Simulation summary

When W2NbCN2 in No. 8 is calculated with PBEsol, the volume is 10.3 Å³ per atom. When CdSMoO6 in No. 113 is calculated with rev-vdW-DF2, the volume is 13.3 Å³ per atom. We ran HSE06 on ZrHfSiO6 in No. 156 and found that its computed band gap is 3.87 eV. When AlAu3GdBe6 in No. 167 is calculated with PBE+U, the largest spin moment on one atom is 6.920 μB. When Ga3Pt2 in No. 164 (on the lattice of Pt2Al3) is calculated with PW91, the density of states within about 0.2 eV of the Fermi level is 0.222 states/eV per atom. We ran PBE+U on GdK3P2O8 in No. 11 and found that its volume is 14.7 Å³ per atom. Experimentally, it has a volume of 14.06 Å³/atom (293 K, diffraction). When In2GaP3 in Cc is calculated with r2SCAN (remark: doubtful: it includes the strain energy of another functional's geometry), the formation energy is -0.41 eV per atom. We ran LDA on Ru3Co5 in Pmm2 and found that its density of states within about 0.2 eV of the Fermi level is 1.491 states/eV per atom. When IrCu in R-3m is calculated with PET-OMAD-S (machine-learned potential), the elastic Debye temperature is 369.0 K. When WTaS4 in No. 187 (+1.6% uniaxial strain along [11-20]) is calculated with PBE+D3(BJ), the density of states within about 0.2 eV of the Fermi level is 0.389 states/eV per atom, the energy relative to the unstrained cell is 2.736 meV/atom and the uniaxial stress, positive in tension is 3.136 GPa. We ran GFN1-xTB (tight binding) on Al2GaBP4 in No. 6 (+2% biaxial strain in the (001) plane, other dimensions held) and found that its energy relative to the unstrained cell is 8.552 meV/atom and its mean in-plane stress, positive in tension is 3.417 GPa. When stannous fluoride in No. 136 is calculated with PBE, the formation energy is -2.17 eV per atom. When SnF2 (C2/c) is measured, the formation enthalpy is -648.5 kJ/mol (298.15 K). We ran PBEsol on IrCoSr3O6 in No. 167 and found that its density of states within about 0.4 eV of the Fermi level is 0.480 states/eV per atom, its spin polarisation near the Fermi level is -55.30 % and its largest spin moment on one atom is 2.613 μB. As measured, it has an ordered moment of 3.6 μB (for Co, 4 K, neutron powder diffraction). When Sr2VNbO6 in P4/mmm is calculated with PBE, the density of states within about 0.2 eV of the Fermi level is 0.281 states/eV per atom, the spin polarisation near the Fermi level is 52.17 % and the largest spin moment on one atom is 1.492 μB. We ran PBEsol on ordered In0.5Al0.5P0.5As0.5 in No. 156 and found that its computed band gap is 0.78 eV. We ran PW91 on ordered GaP0.25As0.25Sb0.5 in No. 8 (+0.8% biaxial strain in the (001) plane) and found that its computed band gap is 0.00 eV. When ordered Sn0.25Ge0.75Se in No. 6 is calculated with PBE, the electron effective mass is 0.22 electron masses. When tantalum ditelluride in No. 166 (-3% uniaxial strain along [11-20]) is calculated with LDA, the computed band gap is 0.00 eV. Experiment gives unstrained TaTe2 (C2/m) a band gap of 0 eV (metallic, no gap). We ran PBEsol on zinc-blende gallium phosphide in No. 216 and found that its volume is 20.1 Å³ per atom. When GaP (F-43m) is measured, the volume is 20.24 Å³/atom (diffraction). When ordered AlTe0.5Se0.5 in No. 156 is calculated with rev-vdW-DF2, the formation energy is -0.53 eV per atom. When ordered WSe1.75Te0.25 in No. 156 (-3.6% biaxial strain in the (0001) plane, other dimensions held) is calculated with HSE06@PBE, the computed smallest direct gap is 1.523 eV. When Ti3WO8 in No. 12 is calculated with PBEsol, the density of states within about 0.4 eV of the Fermi level is 0.516 states/eV per atom, the spin polarisation near the Fermi level is 11.16 % and the largest spin moment on one atom is 0.145 μB. We ran PET-OMat-S (machine-learned potential) on NiHf6Sb2 in No. 189 (+1% biaxial strain in the (0001) plane, other dimensions held) and found that its energy relative to the unstrained cell is 3.525 meV/atom and its mean in-plane stress, positive in tension is 2.641 GPa. When ordered GaAs0.25Sb0.75 in No. 42 (Amm2 order with 50% unlike pairs) is calculated with MACE-MPA-0 (machine-learned potential), the energy relative to the Pmm2 order is -2.326 meV/atom.